Simulation summary

At the SOGGA level, Ba2AuSe(010) in Pmmn, No. 59 (film 13.1 angstroms in thickness) shows a mean density of states in a window of roughly ±0.2 eV centred on EF of 0.674 states/eV per atom.

According to r2SCAN, CoO in P6_3mc, No. 186 (remark: not the ground state) has a maximum site-projected spin moment of 2.565 μB. Experiment gives CoO (Fm-3m) an ordered moment of 3.864 μB (for Co, 100 K, neutron powder diffraction).

According to r2SCAN, Re_Y in rock-salt YN in Fm-3m, No. 225 (1/16 substitution) has a cell parameter a of 4.846 Å, a mean dopant–neighbour distance over the 6 closest atoms of 2.302 Å and a change in average atomic volume of -3.017 %.

According to HISS, SrCo2Sb2 in I4/mmm has a magnetic moment of 0.70 μB per atom.

According to HISS, Hf3Al2(100) in P4_2/mnm, No. 136 (film 15.0 angstroms in thickness) has a vacuum work function of 3.88 eV.

According to MACE-MPA-0 (machine-learned potential), In_Sb in Zr6PtSb2 in P31m, No. 157 (1/12 substitution) has a substitution energy of 1.29 eV.

At the PET-OMat-S (machine-learned potential) level, Pd_Pt (site 1 of 2) in FePt3 in P4/mmm, No. 123 (1/24 substitution) shows a substitution energy of 0.10 eV.

At the LDA level, HgCr2O4 in I4_1/amd, No. 141 shows a maximum site-projected spin moment of 2.955 μB. Experimentally, HgCr2O4 (Fd-3m) has an ordered moment of 1.74 μB (for Cr, assuming a single magnetic phase, at a low temperature, by neutron diffraction, on a polycrystal).